Calculated properties

Formula	Space group	Case	Functional	Remark	Result	expt.
cristobalite-like germanium diselenide	I$\bar{4}$2d, No. 122	-2.4% [100] uniaxial strain	PBEsol	-	c-axis lattice parameter 9.832 angstrom; density 4.834 g/cm³; average nearest-neighbor distance ⟨d$_{NN}$⟩ 2.377 angstrom; shortest bond length from Ge to its first coordination sphere 2.377 angstrom; distance from Ge to its farthest first-shell neighbor 2.379 angstrom; average transverse strain 0.428 %	unstrained GeSe2 (I-42d): a = 5.731, c = 9.691 Å (powder X-ray diffraction); unstrained GeSe2 (layered, α-GeS2 type, P21/c): density = 4.39 g/cm³
Cd$_2$Zn$_2$S$_3$Se	Pmm2, No. 25	-	MS2	-	average electron effective mass 0.16 m₀	-
Hf$_2$V$_2$Si$_3$Ge	Pm, No. 6	(001) biaxial strain, ε = +2.4%	r2SCAN	-	unit cell dimension a 5.166 angstrom; b-axis length 3.724 angstrom; c-axis lattice parameter 6.977 angstrom; density 8.120 g/cm³; average nearest-neighbor distance ⟨d$_{NN}$⟩ 2.525 angstrom; shortest bond length from V to its first coordination sphere 2.519 angstrom	-
Zn$_2$InAlO$_5$	P6$_3$/mmc, No. 194	-	r2SCAN	-	static relative permittivity 9.5	-
NbMo$_2$C$_3$	P$\bar{6}$2m, No. 189	at p = 10 GPa	r2SCAN	-	density of states N(E) averaged over approximately E$_F$ ± 0.2 eV 0.340 states/eV per atom	-
HfTiNbN3	P3m1	-	PBE	-	mean atomic volume 10.7 A^3/atom	-
ZrPtS$_2$Se$_2$	-	isolated sheet	PBE	-	computed band gap 0.58 eV	-
GaRu$_2$Al	Fm$\bar{3}$m, No. 225	fixed GaNi$_2$Al cell	PBEsol	without LO-TO splitting	highest Γ-point phonon frequency 397 cm^-1	-
InBGaAl$_2$N$_5$	R3m, No. 160	-	PBEsol	-	frequency of the lowest Γ-point optical mode (negative values denote imaginary frequencies) 68.89 cm^-1	-
InScO3	R32	+0.75% shear strain between [1-100] and [0001]	PBEsol	-	average electron effective mass 0.34 m₀	-
Pb$_2$AlNbO$_6$	P4/mmm, No. 123	-	MACE-MPA-0 (machine-learned potential)	-	frequency of the lowest Γ-point optical mode (negative values denote imaginary frequencies) -99.81 cm^-1	-
AsGa3N4	P3m1	-	GW (G0W0@PBE)	-	computed min. direct gap 0.885 eV	-